Q: What does r²SCAN+rVV10 give for RuPd₃P₅ (#7)?
A: The volume is 15.6 Å³ per atom.

Q: What does r2SCAN give for Y₂RuO₆ (#2)?
A: The volume is 12.4 Å³ per atom.

Q: What does r2SCAN give for W2NiCu (P1)?
A: The volume is 13.4 Å³ per atom.

Q: What does r2SCAN give for PdTe (#160)?
A: The volume is 22.7 Å³ per atom.
In experiments on PdTe (P63/mmc), the volume is 21.17 Å³/atom (diffraction).

Task: estimate the r2SCAN result for CaC₂ (#139).
Answer: volume 15.9 Å³ per atom
In the lab, CaC2 (P-1) shows a volume of 16.32 Å³/atom (diffraction).

Task: estimate the r²SCAN+rVV10 result for GaCrMoTe₄ (#160).
Answer: volume 25.4 Å³ per atom

Q: What does r2SCAN give for Mo₃CrC₃ (#29)?
A: The volume is 10.7 Å³ per atom.

Q: What does r²SCAN+rVV10 give for ScPS₄ (#2) (no spin)?
A: The volume is 23.0 Å³ per atom.

Task: estimate the r2SCAN result for Sr₂LaY₃Bi₂Se₁₂ (#7).
Answer: volume 28.8 Å³ per atom

Q: What does r2SCAN give for Mg₃Co₄Ge₃ (#129)?
A: The volume is 14.8 Å³ per atom.

Task: estimate the r2SCAN result for W₉C (#128).
Answer: volume 15.1 Å³ per atom

Task: estimate the r2SCAN result for orthorhombic Mn₂B.
Answer: volume 9.2 Å³ per atom
Experiment gives Mn2B (I4/mcm) a volume of 9.29 Å³/atom (diffraction).

Q: What does r²SCAN+rVV10 give for Mg5P2Te2 (P42/nmc)?
A: The volume is 26.8 Å³ per atom.

Task: estimate the r²SCAN+rVV10 result for La2GeTe4 (Cc).
Answer: volume 32.1 Å³ per atom

Q: What does r2SCAN give for BaSb₂O₆ (#162)?
A: The volume is 15.8 Å³ per atom.
As measured, it has a volume of 15.59 Å³/atom (294 K, diffraction).

Q: What does r2SCAN give for NaScV2O6 (Pmc21)?
A: The volume is 10.0 Å³ per atom.

Q: What does r²SCAN+rVV10 give for NiBSb₂ (#65)?
A: The volume is 18.1 Å³ per atom.

Q: What does r²SCAN+rVV10 give for HfO(C₂O₄) (#15)?
A: The volume is 12.2 Å³ per atom.

Task: estimate the r2SCAN result for Mn₃Al₂B₃ (#63).
Answer: volume 9.9 Å³ per atom

Q: What does r2SCAN give for LaCoC (#131)?
A: The volume is 17.6 Å³ per atom.

Task: estimate the r2SCAN result for Ba11Fe6O8(AsO3)2(AsO4)6 (C2).
Answer: volume 16.5 Å³ per atom

Q: What does r2SCAN give for SrTiO₂(TeO₃) (#2)?
A: The volume is 14.7 Å³ per atom.

Q: What does r2SCAN give for BaSr₅As₃ (#148)?
A: The volume is 34.5 Å³ per atom.

Task: estimate the r2SCAN result for NiP2Se7 (C2).
Answer: volume 27.9 Å³ per atom

Task: estimate the r2SCAN result for BaNi₂Al (#10).
Answer: volume 23.1 Å³ per atom

Q: What does r2SCAN give for Sr₂TiSiO₆ (#11)?
A: The volume is 13.2 Å³ per atom.

Task: estimate the r²SCAN+rVV10 result for Pd₂Ir₂S₅ (#1).
Answer: volume 17.1 Å³ per atom

Task: estimate the r²SCAN+U result for BaMnCrO₆ (#1).
Answer: volume 14.3 Å³ per atom

Q: What does r2SCAN give for W3Pb (P4/nmm)?
A: The volume is 19.4 Å³ per atom.

Q: What does r2SCAN give for Y₂MgO₄ (#164)?
A: The volume is 13.0 Å³ per atom.

Task: estimate the r2SCAN result for Mg₂NbN₃ (#87).
Answer: volume 15.8 Å³ per atom

Q: What does r2SCAN give for YAl₃N₄ (#29)?
A: The volume is 11.7 Å³ per atom.